Simulation summary

Task: estimate the r2SCAN result for BaLuO(BO3) in P-6.
Answer: volume 14 Å³/atom

Task: estimate the PBE result for AgGaSeS in #145.
Answer: volume 23 Å³/atom

Task: estimate the r2SCAN result for GdRhTl5 in P4/mmm.
Answer: volume 25 Å³/atom

Q: What does r2SCAN give for BaFeO3 in #160?
A: The volume is 13 Å³/atom.
In the lab, it shows a volume of 13.08 Å³/atom (293 K, diffraction).

Q: What does r2SCAN+U give for MnFeInO4 in #160?
A: The volume is 12 Å³/atom.

Q: What does r2SCAN give for Fr3AuSn4 in #44?
A: The volume is 47 Å³/atom.

Q: What does r2SCAN give for Li4OsO5 in #2?
A: The volume is 9 Å³/atom.

Q: What does HSEsol give for KAuS2 in P2/c?
A: The volume is 30 Å³/atom.

Q: What does PBEsol give for CsFe(CN)3 in #160?
A: The volume is 15 Å³/atom.

Q: What does r2SCAN+U give for Cs2CaCrF6 in I4/mmm?
A: The volume is 17 Å³/atom.

Q: What does r2SCAN+rVV10 give for tetragonal CsN3?
A: The volume is 21 Å³/atom.

Q: What does r2SCAN give for SrLa2TaAs5 in #11?
A: The volume is 24 Å³/atom.

Q: What does r2SCAN give for CaNi3Pd2 in #191?
A: The volume is 15 Å³/atom.

Task: estimate the r2SCAN+rVV10 result for K3TaS4 in #217.
Answer: volume 28 Å³/atom
Experiment gives K3TaS4 (Pnma) a volume of 29.71 Å³/atom (293 K, diffraction).

Task: estimate the r2SCAN+U result for PbNi2F6 in P42/mnm.
Answer: volume 14 Å³/atom

Task: estimate the PBEsol result for MnNb2O7 in #15.
Answer: volume 11 Å³/atom

Q: What does r2SCAN+rVV10 give for RbNi(SeH)Se in #42?
A: The volume is 22 Å³/atom.

Task: estimate the r2SCAN+U+rVV10 result for Mn2VF6 in P42/mnm.
Answer: volume 13 Å³/atom

Task: estimate the r2SCAN+rVV10 result for Mn3Rh4Sb3 in #164.
Answer: volume 17 Å³/atom

Q: What does r2SCAN+rVV10 give for KLaSe2 in #166?
A: The volume is 32 Å³/atom.

Q: What does PBE give for L10 FePd in P4/mmm?
A: The volume is 14 Å³/atom.

Task: estimate the r2SCAN result for ScNbO4 in #109.
Answer: volume 12 Å³/atom

Q: What does r2SCAN give for DyS in Fm-3m?
A: The volume is 21 Å³/atom.

Q: What does r2SCAN give for KPdF3 in Pnma?
A: The volume is 15 Å³/atom.